Computed values

HSE06 hybrid DFT gives Ag2TlBiCl6 in R3 a calculated minimum direct band gap of 4.037 eV. DFT (PBEsol) predicts that ordered In0.6Al0.4P0.2Sb0.8 in R3m, No. 160 ((0001) in-plane biaxial strain of +3%, no out-of-plane cell relaxation) has a softest optical mode frequency at q = 0 (negative if unstable) of 27.97 cm-1. PBEsol+U gives paramontroseite VO2 in Pnma (+2.4% biaxial strain in the (010) plane, other dimensions held) a density of states within about 0.4 eV of the Fermi energy of 0.112 states/eV per atom, a spin polarisation near the Fermi level of 99.97 % and a maximum site-projected spin moment of 1.089 Bohr magnetons. PET-OMat-S (machine-learned potential) predicts that CoNi2Ag in R-3m, No. 166 has a softest optical mode frequency at q = 0 (negative if unstable) of 67.74 cm-1. DFT-LDA gives CaMnBr5Cl in P1, No. 1 a maximum site-projected spin moment of 2.986 Bohr magnetons. GFN1-xTB (tight binding) predicts that zinc blende gallium mononitride ((110)-plane biaxial strain: +2%) has a V/N of 13.3 Å3/atom. When unstrained GaN (P63mc) is measured, the volume is 11.52 Å³/atom (diffraction). DFT (PBEsol) gives HfOsIrAl in F-43m a V/N of 15.2 Å3/atom. LAK predicts that KCaCoH6 in F-43m has a calculated minimum direct band gap of 2.709 eV. MS-B86bl gives TiAl2 in Cmmm (-3% biaxial strain in the (100) plane) a density of states within about 0.2 eV of the Fermi energy of 0.440 states/eV per atom, a strain energy per atom of 23.18 meV per atom and a direction-averaged in-plane stress σip (positive for tension) of -7.715 GPa. DFT (PBEsol) gives rock-salt MgSe in Fm-3m (-1.2% uniaxial strain along [001]) a V/N of 20.0 Å3/atom. HSE06 hybrid DFT predicts that ordered Hf0.5Zr0.5SnS4 in I-4m2, No. 119 (remark: doubtful) has a me* of 0.19 m0. MS-PBEl gives HfZrRuZn in I4/mmm, No. 139 a formation energy per atom of -0.49 eV/atom. DFT (PBEsol) gives β-gallia in C2/m, No. 12 (uniaxial [010] strain of -1%) a strain energy per atom of 0.888 meV per atom and an applied uniaxial stress (σ > 0 for tension) of -2.697 GPa. r2SCAN meta-GGA predicts that Al5P4As in I-4m2 has an a-axis length of 3.898 Å, a cell parameter along the c axis of 27.55 Å, a mass per unit volume of 2.647 g/cc and an average nearest-neighbor distance of 2.381 Å. r2SCAN meta-GGA gives Sc2CuAl3 in Cm, No. 8 (in the Y2CuAl3 lattice) an average nearest-neighbor distance of 2.707 Å and an avg. NN distance at the Sc site (16 neighbors) of 3.315 Å. PBEsol+D3 predicts that ordered In0.25Al0.75Sb in I-42m, No. 121 has a calculated E_gap of 0.92 eV.